DFT results

monoclinic K2SiO3 (potassium metasilicate) in P21/c; AM05 (remark: it relaxed far from the starting structure); unit cell dimension a 6.267 angstrom; cell length b 13.283 angstrom; c-axis length 15.818 angstrom; angle β between lattice vectors a and c 108.20 °
orthorhombic Ba3P3O10Cl in Pca21, single point on the r2SCAN geometry; HISS; calculated E_gap 7.9 eV
Mg2Si in Fm-3m; r2SCAN meta-GGA; energy required to separate the solid into free neutral atoms 2.90 eV per atom
orthorhombic zinc germanium nitride, single point on the r2SCAN geometry; DD-r2SCANH with spin-orbit coupling; calculated E_gap 3.7 eV [lab value: band gap = 3.4 eV (vapor-liquid-solid grown, photoluminescence)]
zircon-type gadolinium vanadate; rev-vdW-DF2; spin magnetic moment of Gd 6.82 Bohr magnetons
MgFe2O4 in Imma, on the r2SCAN+U structure; G0W0 from r2SCAN+U with spin-orbit coupling; calculated E_gap 3.1 eV
Heusler Co2FeGa; revTPSS; unit cell dimension a 5.636 angstrom [lab value: a = 5.737 Å (298 K)]
orthorhombic BaSm2ZnO5 in Pnma; r2SCAN+rVV10; unit cell dimension a 12.512 angstrom; cell length b 5.789 angstrom; c-axis length 7.170 angstrom [lab value: a = 12.588, b = 5.812, c = 7.204 Å (powder X-ray Rietveld refinement, on the paper's own axes)]
matlockite-type lead fluorobromide; B3LYP (remark: it relaxed far from the starting structure; from a calculation that gave no moduli); stiffness matrix element C11 38.6 GPa; stiffness matrix element C12 11.0 GPa; stiffness matrix element C13 0.4 GPa; stiffness matrix element C33 0.6 GPa; stiffness matrix element C44 0.0 GPa; stiffness matrix element C66 13.0 GPa
antifluorite potassium sulfide; r2SCAN+rVV10; unit cell dimension a 7.358 angstrom [lab value: a = 7.39 Å (fluorite, X-ray diffraction)]
L12 Pd3Pb; r2SCAN meta-GGA; volume per atom 17 Å³/atom [lab value: volume = 16.16 Å³/atom (diffraction)]
monoclinic CuHg(SeO3)2 in P21/c; r2SCAN+U, corrected for spin-orbit coupling; heat of formation -0.8 eV per atom
fcc iridium; vdW-DF-cx; longitudinal wave velocity vl 5.57 km/s; shear-wave speed 3.25 km/s; Debye temperature 443 K [lab value: longitudinal speed of sound = 5.416 km/s (cubic, 0 K), transverse speed of sound = 3050 m/s (fcc), Debye temperature = 420 K (cubic)]
Cs2AgF4 in Cmce; GGA-PBEsol; spin magnetic moment of Ag 0.44 Bohr magnetons
Ga2SnGeS6 in Fdd2, on the r2SCAN+rVV10 structure; r2SCAN+rVV10 with independent particles and HSE06's gap, where absorption reaches 1 per μm; calculated opt. band gap 2.80 eV
Na2Ti3O7 in P21/m; PBE+D3; unit cell dimension a 8.531 angstrom; cell length b 3.793 angstrom; c-axis length 9.138 angstrom; angle β between lattice vectors a and c 101.76 °